{"formula": "MgCdZnHgSe4", "sg": "Pm, no. 6", "case": "2 + 2 superlattice", "xc": "MN15", "theoretical energy band gap [eV]": 2.6}
{"formula": "FeRuAlP", "sg": "Pmm2, no. 25", "case": "1 + 1 superlattice", "xc": "DFT (PBEsol)", "DOS within ~0.4 eV of EF [states/eV per atom]": 0.696, "spin polarisation near the Fermi level [%]": -18.76, "largest atomic spin magnetic moment [Bohr magnetons]": 1.267}
{"formula": "LaZrP2", "sg": "R-3m, no. 166", "xc": "PET-OMat-S (machine-learned potential)", "G_VRH [GPa]": 56.29, "E_Hill [GPa]": 141.5, "single-crystal elastic constant C11 [GPa]": 162.7, "single-crystal elastic constant C12 [GPa]": 51.16, "single-crystal elastic constant C13 [GPa]": 72.02, "single-crystal elastic constant C33 [GPa]": 157.4}
{"formula": "wurtzite zinc(II) oxide", "xc": "PET-OMat-S+D3(BJ) (machine-learned potential)", "volume per atom [Å³/atom]": 12, "lab value": "volume = 11.90 Å³/atom (298 K, diffraction)"}
{"formula": "zinc blende SiSn", "xc": "MACE-MPA-0 (machine-learned potential)", "empirically predicted hardness HV [GPa]": 3.950, "longitudinal sound speed in the polycrystalline material [km s⁻¹]": 4.840, "polycrystalline transverse sound velocity [km s⁻¹]": 2.420, "elastic Debye temperature θD [K]": 268.5}
{"formula": "InGa2AsPSb", "sg": "Pmm2, no. 25", "case": "1 + 1 superlattice", "xc": "DFT (r2SCAN)", "average distance from P to its 4 nearest neighbors [Å]": 2.458}
{"formula": "BaLiAs", "sg": "Cmcm, no. 63", "xc": "DFT (PBEsol)", "hole conductivity effective mass (directional harmonic mean) [m0]": 0.310}
{"formula": "Sc2Os3Co", "sg": "R-3m, no. 166", "xc": "optB88-vdW", "net magnetic moment μ [μB per atom]": 0.1}
{"formula": "SrMg2SnGe", "sg": "P4/mmm, no. 123", "case": "2 + 2 superlattice", "xc": "PET-OMat-S (machine-learned potential)", "heat of formation [eV per atom]": -0.4}
{"formula": "Ca2In2S5", "case": "sheet, two layers, turned 180°, S over S", "xc": "HSE06+D3", "E_vac − E_VBM [eV]": 6.3}
{"formula": "CoIrNiPtCu6", "sg": "Pm, no. 6", "case": "1 + 1 superlattice", "xc": "DFT (PBEsol)", "net magnetic moment μ [μB per atom]": 0.2}
{"formula": "IrGe", "sg": "P63/mmc, no. 194", "xc": "SOGGA", "remark": "doubtful: it includes the strain energy of another functional's geometry", "heat of formation [eV per atom]": -0.3, "lab value": "IrGe (Pnma): formation enthalpy = -66.2 kJ/mol (by direct synthesis calorimetry)"}
{"formula": "KCuC2", "sg": "P42/mmc", "xc": "MS-PBEl", "remark": "doubtful", "hole conductivity effective mass (directional harmonic mean) [m0]": 1.126}
{"formula": "orthorhombic Ti3Sn", "xc": "DFT (r2SCAN)", "volume per atom [Å³/atom]": 18}
{"formula": "HfZrGe4", "sg": "C2/m, no. 12", "case": "2 + 2 superlattice", "xc": "DFT (r2SCAN)", "calculated density [g cm⁻³]": 8.626, "average nearest-neighbor distance [Å]": 2.669, "lattice parameter a [Å]": 15.11, "b [Å]": 3.795, "length of lattice vector c [Å]": 7.524, "conventional-cell β [°]": 90.01}
{"formula": "Cu3Ir", "sg": "P63/mmc, no. 194", "xc": "OFR2", "remark": "doubtful: it includes the strain energy of another functional's geometry", "heat of formation [eV per atom]": 0.1}
{"formula": "Ti2AgAu", "sg": "Pmm2, no. 25", "case": "1 + 1 superlattice", "xc": "HISS", "remark": "doubtful", "volume per atom [Å³/atom]": 17}
{"formula": "L12 VIr3", "xc": "DFT (r2SCAN)", "DOS within ~0.4 eV of EF [states/eV per atom]": 0.595}
{"formula": "chalcopyrite MgSnSb2", "xc": "DFT (r2SCAN)", "heat of formation [eV per atom]": -0.2}
{"formula": "Pb2H2O2ClBr", "sg": "P3m1, no. 156", "xc": "DFT (r2SCAN)", "onset energy of strong light absorption (abs. coeff. 10/μm) [eV]": 3.980, "reflectance R at λ = 589 nm [%]": 14.48, "index of refraction at 589 nm": 2.229, "589 nm extinction coefficient": 0.000, "index of refraction at 193 nm": 1.887, "193 nm extinction coefficient": 1.566}
{"formula": "WRh2", "sg": "Cmcm, no. 63", "xc": "WC", "DOS within ~0.4 eV of EF [states/eV per atom]": 0.736}
{"formula": "FeReAu2Ga4", "sg": "P2/m, no. 10", "case": "2 + 2 superlattice", "xc": "hybrid DFT (HSE06)", "DOS within ~0.4 eV of EF [states/eV per atom]": 0.292, "spin polarisation near the Fermi level [%]": 1.55, "largest atomic spin magnetic moment [Bohr magnetons]": 2.511}
{"formula": "Rb2SrCaAs2", "sg": "P-4m2, no. 115", "xc": "BEEF-vdW", "bulk modulus B0 [GPa]": 19}
{"formula": "Fe2Co4ZnSi", "sg": "P4/mmm, no. 123", "case": "1 + 1 superlattice", "xc": "DFT (PBEsol)", "heat of formation [eV per atom]": -0.3}
{"formula": "HfZrCdC", "sg": "Amm2", "case": "1 + 1 superlattice", "xc": "DFT (PBEsol)", "volume per atom [Å³/atom]": 17}
{"formula": "Pd2Pt2CoNi", "sg": "P4mm, no. 99", "case": "1 + 1 superlattice", "xc": "LDA (VWN)", "theoretical energy band gap [eV]": 0.0}
{"formula": "CaYSeS", "sg": "P4/mmm, no. 123", "case": "1 + 1 superlattice", "xc": "DFT (PBEsol)", "volume per atom [Å³/atom]": 22}
{"formula": "B1 cadmium(II) oxide", "xc": "AM05", "DOS within ~0.4 eV of EF [states/eV per atom]": 0.299}
{"formula": "Ti4Cu3Ni3", "sg": "Cmmm", "case": "1 + 1 superlattice", "xc": "hybrid DFT (HSE06)", "DOS within ~0.4 eV of EF [states/eV per atom]": 0.354, "spin polarisation near the Fermi level [%]": 18.99, "largest atomic spin magnetic moment [Bohr magnetons]": 0.923}
{"formula": "Sr2SiGeO6", "sg": "P4/mmm, no. 123", "case": "1 + 1 superlattice", "xc": "WC", "hole conductivity effective mass (directional harmonic mean) [m0]": 0.897}
{"formula": "V2Co3Rh3", "sg": "R-3m, no. 166", "case": "1 + 1 superlattice", "xc": "SevenNet-l3i5 (machine-learned potential)", "G_VRH [GPa]": 89.38, "E_Hill [GPa]": 236.5, "Poisson's ratio (Hill)": 0.323, "longitudinal sound speed in the polycrystalline material [km s⁻¹]": 5.965, "polycrystalline transverse sound velocity [km s⁻¹]": 3.050, "elastic Debye temperature θD [K]": 436.1}
{"formula": "NbVRu3Ge2", "sg": "R3m, no. 160", "case": "1 + 1 superlattice", "xc": "DFT (r2SCAN)", "remark": "doubtful: the cells may differ in a second way, such as a distortion that only some of them made, so their differences needn't come from the stated change", "average distance from V to its 11 nearest neighbors [Å]": 2.729, "average distance from Nb to its 11 nearest neighbors [Å]": 2.795}